DFT results

According to HSE06, HgScInSnS₆ (I4₁md) has a calculated least direct gap of 1.99 eV.
As measured, LaWN3 (R3c) has a smallest direct gap of 2.2 eV (powder) and a band gap of 1.2 eV (powder). According to HSE06, LaWN3 (Pna21) has a calculated least direct gap of 1.78 eV, a calculated band gap with spin-orbit coupling of 1.77 eV, a density of 9.45 g/cm³ and an energy above competing phases of -54 meV/atom.
At the HSE06 level, BaLu₂Te₄ (Pnma) shows a calculated least direct gap of 1.40 eV and a calculated band gap with spin-orbit coupling of 1.14 eV.
At the r2SCAN level, NaRhS₂ (P3̄m1) shows a calculated least direct gap of 1.37 eV and a calculated band gap with spin-orbit coupling of 1.22 eV.
At the HSE06 level, LiCu₂PS₄ (Pmn2₁) shows a calculated least direct gap of 2.95 eV, a density of 3.33 g/cm³ and an energy above competing phases of -5 meV/atom.
When Y2O3 (Ia-3) is measured, the band gap is 5.6 eV (approximate) and the band gap is 5.6 eV (approximate value). At the HSE06 level, B-type Y₂O₃ shows a calculated least direct gap of 5.82 eV and a calculated band gap with spin-orbit coupling of 5.60 eV.
According to HSE06, rocksaline MgMoN₂ has a calculated least direct gap of 2.38 eV and a calculated band gap with spin-orbit coupling of 1.26 eV.
At the HSE06 level, SrCa₃Hf₄O₁₂ (Pm) shows a calculated least direct gap of 6.07 eV.